BeH₂ (beryllium hydride) (space group P4₂/mnm, No. 136)
functional: DFT (PBEsol)
elastic stiffness coefficient c33: 255.8 GPa
elastic stiffness coefficient c44: 68.63 GPa
Poisson's ratio (Voigt–Reuss–Hill average): 0.188
speed of sound (longitudinal, polycrystalline): 12.70 km s⁻¹
polycrystalline shear wave velocity: 7.869 km s⁻¹
Debye temperature (elastic): 1458 K

InAlN₂ (space group R-3m, No. 166), +1.12% [1-100]/[0001] shear strain
functional: DFT (PBEsol)
calculated minimum direct energy gap: 2.159 eV
experiment: Al0.5In0.5N (alloy, wurtzite, P63mc): optical gap 2.56 eV (film, sputtered on sapphire, degenerate n-type 10^20-10^21 cm-3, Burstein-Moss shifted)

KZnSb (space group P-6m2), +4.5% biaxial strain in the (0001) plane
functional: PET-MAD-S 1.6 (machine-learned potential)
volume: 33.8 Å^3/atom
experiment: unstrained KZnSb (P63/mmc): volume 31.24 Å³/atom (diffraction)

cubic boron antimonide
functional: PET-OMAD-S (machine-learned potential)
compression modulus: 99 GPa

InGaAlN₃ (space group P3m1, No. 156)
functional: DFT (PBEsol)
compression modulus: 169 GPa

SnP₃ (tin triphosphide) (space group R-3m, No. 166)
functional: PBE+rVV10L
average DOS within approximately ±0.2 eV of the Fermi level: 0.236 states/eV per atom

V₃Ge (space group Pm-3n, No. 223), at the lattice parameters of V₃Sn
functional: DFT (PBEsol)
mean nearest-neighbour distance: 2.523 Å
mean Ge-site bond distance (CN = 12): 2.740 Å

layered LiRhO2 (space group R-3m)
functional: PET-MAD-S 1.6 (machine-learned potential)
volume: 9.3 Å^3/atom

PtS (platinum(II) sulfide) (space group P4₂/mmc, No. 131), pressurized to 10 GPa
functional: DFT (PBEsol)
volume: 17.1 Å^3/atom
experiment: PtS (P42/mmc) at ambient pressure: volume 18.36 Å³/atom (diffraction)

Cs₂HfI₆ (cesium hafnium iodide) (space group Fm-3m, No. 225)
functional: PET-MAD-S 1.6 (machine-learned potential)
volume: 44.7 Å^3/atom
experiment: volume 43.46 Å³/atom (diffraction)

rock salt barium telluride, under uniaxial strain of +0.75% in the [110] direction
functional: rSCAN
orientationally averaged effective hole mass (harmonic average): 0.410 m_0
strain-induced change in total energy: 0.262 meV per atom
uniaxial normal stress (compression negative): 0.278 GPa

CuAu-ordered InGaSb2 (space group P-4m2)
functional: DFT (PBEsol)
formation energy per atom: -0.08 eV per atom

KF (potassium fluoride) (space group Fm-3m, No. 225)
functional: DFT (PBE)
Poisson's ratio (Voigt–Reuss–Hill average): 0.261
speed of sound (longitudinal, polycrystalline): 4.630 km s⁻¹
polycrystalline shear wave velocity: 2.633 km s⁻¹
Debye temperature (elastic): 321.4 K
experiment: Poisson's ratio 0.275 (rock salt, 295 K, Hill average of single-crystal constants, ultrasonic pulse), longitudinal speed of sound 4.641 km/s (298 K), transverse speed of sound 2.548 km/s (NaCl structure, polycrystal, derived from elastic constants and density, VRH average), Debye temperature 332.8 K (NaCl structure, from elastic constants, near 0 K)

W₃Nb₂ (space group I4/mmm, No. 139)
functional: DFT (PBEsol)
volume: 16.3 Å^3/atom

TaAs2 (space group I4/mmm)
functional: DFT (PBEsol)
calculated band-gap energy: 0.00 eV

TaRu₂Al (space group P4/mmm, No. 123)
functional: DFT (PBEsol)
formation energy per atom: -0.66 eV per atom